FeSi2 (P4/mmm): calculated and measured properties

Formation energy: calculated: rMS-RPBEl -0.354 eV/atom; PBEsol -0.509 eV/atom; PET-OMat-S (machine-learned potential) -0.386 eV/atom; HSE06 -0.035 eV/atom; r²SCAN+rVV10 -0.238 eV/atom; r2SCAN -0.213 eV/atom; PBE -0.386 eV/atom; MACE-MPA-0 (machine-learned potential) -0.39 eV/atom; RPA@r²SCAN -0.237 eV/atom; WC -0.457 eV/atom; OFR2 -0.334 eV/atom; RPBE -0.299 eV/atom; SevenNet-l3i5 (machine-learned potential) -0.417 eV/atom; LDA -0.56 eV/atom | expt.: -77.8 kJ/mol, or -0.269 eV/atom (formation enthalpy, tetragonal)
Density: calculated: PBEsol 5.075 g/cm³; r2SCAN 5.06 g/cm³; r²SCAN+rVV10 5.09 g/cm³; PBE 4.953 g/cm³; OFR2 5.07 g/cm³ | expt.: 4.74 g/cm³ (tetragonal, 298 K); 4.99 g/cm³ (ferdisilicite (tetragonal)); 4.75 g/cm³ (tetragonal); 4.79 g/cm³ (tetragonal)
Volume: calculated: PET-MAD-S 1.6 (machine-learned potential) 12.08 Å³/atom; HSE06 12.01 Å³/atom; LDA 12.01 Å³/atom; LAK 12.36 Å³/atom; PBEsol 12.19 Å³/atom; optB88-vdW 12.82 Å³/atom; MACE-MPA-0 (machine-learned potential) 12.65 Å³/atom; HISS 11.8 Å³/atom; PET-OMat-S (machine-learned potential) 12.52 Å³/atom; HSEsol 11.81 Å³/atom; r2SCAN 12.23 Å³/atom; rev-vdW-DF2 12.5 Å³/atom; SCAN 12.09 Å³/atom; PBE 12.52 Å³/atom | expt.: 12.88 Å³/atom (diffraction)
Lattice constant a: calculated: PBE 2.703 Å; r2SCAN 2.68 Å; PBEsol 2.677 Å | expt.: 2.69 Å (α, tetragonal, Fe-deficient, many Fe vacancies)
Bulk modulus: calculated: r2SCAN 197 GPa; PET-OMat-S (machine-learned potential) 173.3 GPa; PBE 183 GPa | expt.: 182 GPa (α)
Lattice constant c: calculated: r2SCAN 5.106 Å; PBEsol 5.107 Å; PBE 5.139 Å | expt.: 5.134 Å (tetragonal); 5.13 Å (α); 5.09 Å (α); 5.14 Å (α, tetragonal, Fe-deficient, many Fe vacancies)